r2SCANh run on orthorhombic OsB2 finished: polycrystalline shear modulus G = 185 GPa, Young's modulus of a randomly oriented polycrystal = 468 GPa, effective isotropic Poisson ratio = 0.266, elastic tensor component C11 = 596 GPa, elastic tensor component C12 = 180 GPa, elastic tensor component C13 = 131 GPa [observed: Young's modulus 410 GPa (polycrystal, nanoindentation)]
r2SCAN meta-GGA run on bixbyite In2O3 (Ia-3) finished: bulk modulus = 169 GPa [observed: bulk modulus 178.9 GPa (cubic)]
r2SCANh run on Rb(H2SeO3)(HSeO3) (P212121) finished: a = 5.932 angstrom, b-axis lattice constant = 6.267 angstrom, lattice parameter c = 17.802 angstrom [observed: a = 5.899, b = 6.243, c = 17.909 Å (diffraction, on the paper's own axes)]
HSEsol run on NbS2Cl2 (C2/m) finished: calculated Eg = 2.52 eV [observed: band gap 1.89 eV (single crystal, 298 K, indirect, optical absorption)]
vdW-DF-cx run on chalcopyrite CuGaS2 (I-42d) finished: formation energy = -0.61 eV per atom
HSE06+D3 run on rhombohedral ScCl3 (R-3) finished: formation energy = -2.42 eV per atom [observed: formation enthalpy -922 kJ/mol (298 K)]
B3LYP run on Ag2MoI4O14 (C2/c) finished: calculated Eg = 3.79 eV
HISS run on sulvanite Cu3NbS4, structure from r2SCAN relaxation finished: calculated Eg = 2.95 eV
HSE06, corrected for spin-orbit coupling run on TlAsS2 (P21/c) finished: calculated minimum direct band gap = 2.42 eV [observed: band gap 2.25 eV (lorandite, single crystal, polarized optical spectroscopy)]
MS2 run on Ni finished: volume = 10.4 Å^3/atom [observed: volume 10.94 Å³/atom (293 K, diffraction)]
HSEsol run on monoclinic Ga2S3 (Cc) finished: a = 11.133 angstrom, b-axis lattice constant = 6.398 angstrom, lattice parameter c = 6.994 angstrom, lattice angle β = 121.11 degrees [observed: a = 11.121, b = 6.409, c = 7.012 Å (powder, synchrotron X-ray diffraction, on the paper's own axes)]
PBE0 run on pyrophanite (MnTiO3), geometry: r2SCAN+U finished: calculated Eg = 4.34 eV
r2SCAN-L run on monoclinic Ba2GaSe4 (P2_1/c) finished: volume = 30.9 Å^3/atom
RPBE run on orthorhombic GdFeO3 finished: static dielectric constant κ = 63.4
vdW-DF3-opt2 run on B27-TiB finished: a = 6.083 angstrom, b-axis lattice constant = 3.041 angstrom, lattice parameter c = 4.540 angstrom [observed: a = 6.14, b = 3.06, c = 4.57 Å (polycrystal, Debye-Scherrer X-ray powder diffraction, on the paper's own axes)]
SCAN run on B2 CsCl finished: calculated Eg = 5.90 eV [observed: band gap 8.3 eV (CsCl type, mostly low-temperature values)]
r2SCAN+D4 run on chalcostibite CuSbS2 (remark: the highest of several in any direction) finished: zone-center LO phonon frequency = 349 1/cm
AM05 run on alpha-Sn finished: polycrystalline shear modulus G = 23.0 GPa, Young's modulus of a randomly oriented polycrystal = 57.8 GPa, effective isotropic Poisson ratio = 0.257, elastic tensor component C11 = 61.3 GPa, elastic tensor component C12 = 29.0 GPa, elastic tensor component C13 = 29.0 GPa [observed: C11 69 GPa (gray tin, 300 K), C12 29.3 GPa (semiconducting form); Sn (I41/amd): shear modulus 20 GPa; Sn (beta (white tin), I41/amd): Poisson's ratio 0.33; Sn (β, I41/amd): Young's modulus 50 GPa]
B3LYP run on orthorhombic BiPS4 (Ibca) finished: calculated minimum direct band gap = 2.98 eV
r2SCAN0 run on hexagonal DyCuGe (P6_3mc) finished: volume = 18.7 Å^3/atom
HSE06 hybrid DFT run on thortveitite-type Mn2P2O7 (C2/m) finished: local spin moment on Mn = 4.27 μB
rVV10 run on Cs2SnI6 (Fm-3m) (remark: the same as without the splitting, since it is a metal in rVV10) finished: highest Γ phonon frequency (with NAC) = 144 1/cm
BEEF-vdW run on orthorhombic PbVO3Cl (Pnma) finished: formation energy = -1.94 eV per atom
r2SCANh run on huanzalaite (MgWO4) finished: elastic tensor component C33 = 306 GPa, elastic tensor component C44 = 78.9 GPa, elastic tensor component C66 = 44.6 GPa